DFT results

formula  symmetry  functional  volume per atom [Å^3/atom]  measured
titania  P42/nmc  GGA-PBE  10  TiO2 (P42/mnm): volume = 10.40 Å³/atom (diffraction)
NbHfO4  P-4m2  GGA-PBEsol  11  -